First-principles data

- C4GePb5 (space group R3m, rhombohedral): LDA density of states within about 0.2 eV of the Fermi level 0.190 states/eV per atom
- Ni2Ge (space group P63/mmc), at 10 GPa: LDA density of states within about 0.2 eV of the Fermi level 0.556 states/eV per atom
- PdIn2 (space group R3m), on the lattice of AuIn2: PBEsol density of states within about 0.2 eV of the Fermi level 0.477 states/eV per atom, mean Fermi velocity 7.818 10⁵ m/s
- TiVO4 (titanium vanadium oxide) (space group Cmmm, orthorhombic), -0.5% [001] uniaxial strain: PW91 density of states within about 0.2 eV of the Fermi level 0.464 states/eV per atom, spin polarisation near the Fermi level 94.86 %, largest spin moment on one atom 0.910 μB
- FeCoMn2 intermetallic (space group F-43m, cubic): PBE density of states within about 0.2 eV of the Fermi level 1.022 states/eV per atom, mean Fermi velocity 1.838 10⁵ m/s, spin polarisation near the Fermi level 66.55 %, largest spin moment on one atom 2.583 μB
- FeCo3 intermetallic (space group P4/mmm, tetragonal), +2% equibiaxial strain in (100), other strain components zero: PBE density of states within about 0.2 eV of the Fermi level 1.079 states/eV per atom, mean Fermi velocity 3.020 10⁵ m/s, spin polarisation near the Fermi level -69.36 %, largest spin moment on one atom 2.654 μB, mean in-plane stress, positive in tension 8.475 GPa
- Ti (space group Fm-3m, cubic): LDA density of states within about 0.2 eV of the Fermi level 1.663 states/eV per atom, mean Fermi velocity 3.600 10⁵ m/s, Drude plasma energy (mean over directions) 6.125 eV, resistivity times mean free path, ρλ (mean over directions) 5.131 10⁻¹⁶ Ω m²; vs experiment: Ti (P63/mmc): plasma energy 2.52 eV (Drude fit by eye to infrared optical constants)
- hcp Pd: rev-vdW-DF2 density of states within about 0.2 eV of the Fermi level 2.438 states/eV per atom
- MoTiN2 (molybdenum titanium nitride) (space group R-3m, rhombohedral): PBEsol density of states within about 0.2 eV of the Fermi level 0.535 states/eV per atom, mean Fermi velocity 5.504 10⁵ m/s
- NaCuZnO2 (sodium copper zinc oxide) (space group I4mm, tetragonal), at 7.5 GPa: RPBE density of states within about 0.2 eV of the Fermi level 0.160 states/eV per atom
- LaIrGe3 (lanthanum iridium germanide) (space group I4mm, tetragonal): r2SCAN density of states within about 0.2 eV of the Fermi level 0.287 states/eV per atom
- VMn intermetallic (space group Pm-3m, cubic): WC (remark: doubtful) density of states within about 0.2 eV of the Fermi level 0.334 states/eV per atom